DFT results

1. B33 CuZr: GGA-PBE E_form -0.14 eV per atom
2. ZrRh [Pm-3m]: GGA-PBEsol unit cell dimension a 3.254 Å, ρ_calc 9.358 g/cm³, average nearest-neighbor distance 2.818 Å; vs observed: a = 3.255 Å (CsCl-type, high-temperature form)
3. Ga2Li2Se3Te [R3m, No. 160]: optB88-vdW (remark: doubtful: it includes the strain energy of another functional's geometry) E_form -0.44 eV per atom
4. Ba3O9Pb2Zr [P4/mmm, No. 123]: MACE-MPA-0 (machine-learned potential) lowest zone-center optical phonon frequency (negative if imaginary) 48.32 cm-1
5. GaTe, sheet: GGA-PBEsol electron effective mass m* 0.27 m_0
6. Sn2Te3Zn [P-3m1, No. 164]: PET-OMAD-S (machine-learned potential) E_form -0.25 eV per atom
7. MnFe2Ni9 [P4/mmm], -1.5% biaxial strain in the (110) plane: GGA-PBEsol volume 10.5 Å^3/atom
8. AlAu2 [I4/mmm], on the lattice of ScAu2: GGA-PBE DOS near E_F (about ±0.2 eV) 0.307 states/eV per atom, average v_F 10.39 10⁵ m/s
9. lead iron tantalate [Pmm2, No. 25]: GGA-PBEsol (remark: not the ground state) magnetic moment 0.43 μB/atom
10. Sn4S5Se3 [Cm], -3.6% uniaxial strain along [010]: TPSS computed bandgap 0.37 eV; vs observed: unstrained SnS1.25Se0.75 (alloy, P-3m1): optical gap = 1.71 eV (300 K, piezoreflectance)
11. NbO5Ta [P2/m, No. 10]: GGA-PBEsol E_form -2.72 eV per atom
12. MoP [P63/mmc], +3% biaxial strain in the (0001) plane: r²SCAN lowest zone-center optical phonon frequency (negative if imaginary) 164.7 cm-1
13. PbTe2Zn, 2D sheet: PBE0@PBE EA 3.79 eV
14. HfS2Se6Sn3 [P3m1, No. 156], biaxially strained by +1.6% in the (0001) plane: PBE+D3(BJ) computed bandgap 0.50 eV
15. CrW2NbC4 [Pmm2]: GGA-PBEsol E_form -0.15 eV per atom
16. platinum silicide [Pm-3m, No. 221], under an applied pressure of 12 GPa: GGA-PBEsol DOS near E_F (about ±0.2 eV) 0.300 states/eV per atom, average v_F 10.82 10⁵ m/s, enthalpy relative to the Pnma phase 394.8 meV atom⁻¹
17. In4SSe3 [R3m, No. 160]: PBE+D3(BJ) E_form -0.50 eV per atom
18. zinc-blende ZnTe, biaxially strained by -1.2% in the (001) plane: SevenNet-0 (machine-learned potential) volume 29.3 Å^3/atom; vs observed: unstrained ZnTe (F-43m): volume = 28.22 Å³/atom (diffraction)
19. Al2Ga3P5 [R3m, No. 160]: PET-OMAD-S (machine-learned potential) E_form -0.47 eV per atom
20. Ga4In3P7 [R3m, No. 160], biaxially strained by -3% in the (0001) plane: GGA-PBEsol strain along the (0001) plane normal 1.618 %
21. GeSiTi2 [Pmma, No. 51]: GGA-PBEsol DOS near E_F (about ±0.2 eV) 0.501 states/eV per atom
22. GePdTi [P-62m, No. 189], biaxially strained by -2% in the (0001) plane: SevenNet-0 (machine-learned potential) strain energy 4.467 meV atom⁻¹, average in-plane normal stress (+ tensile, − compressive) -2.438 GPa
23. In3Te4 [Fd-3m, No. 227]: r²SCAN DOS near E_F (about ±0.4 eV) 0.323 states/eV per atom
24. InLaN2 [P4/mmm, No. 123], under an applied pressure of 12 GPa: WC computed bandgap 0.00 eV